Computed values

ScAlSb2 (P3m1), at 4 GPa by GGA-PBEsol => atomic volume 30.0 Å^3/atom
ordered Mg0.5Zn0.5O (Cm), +4.5% uniaxial strain along [001] by SevenNet-0 (machine-learned potential) => atomic volume 12.5 Å^3/atom
B2 LiAg by r²SCAN => atomic volume 15.5 Å^3/atom [experimental value: volume = 15.90 Å³/atom (diffraction)]
ordered Ge0.75Si0.25O2 (C2/m), -1.6% uniaxial strain along [001] by rev-vdW-DF2 => atomic volume 9.1 Å^3/atom
SnGe4Se3Te2 (R3m) by GGA-PBEsol => atomic volume 24.4 Å^3/atom
WTiS4 (Imma) by r²SCAN => atomic volume 18.7 Å^3/atom
ordered RuGe0.25Si0.75 (R3) by MACE-MPA-0 (machine-learned potential) => atomic volume 13.6 Å^3/atom
CoAl3 (P4/mmm) by RPBE => atomic volume 14.5 Å^3/atom
Sc5InN6 (Cmmm), -1% biaxial strain in the (100) plane by r²SCAN => atomic volume 11.5 Å^3/atom
CaMgH4 (P2_1/m), -1.5% biaxial strain in the (010) plane by DFT-LDA (remark: doubtful: it relaxed to a cell whose proportions differ from the given one's by over 8%) => atomic volume 9.7 Å^3/atom
BaPtP (P2_13), -1.5% uniaxial strain along [111] by PET-OMAD-S (machine-learned potential) => atomic volume 22.9 Å^3/atom
MgZn2O3 (P3m1) by GGA-PBE => atomic volume 12.3 Å^3/atom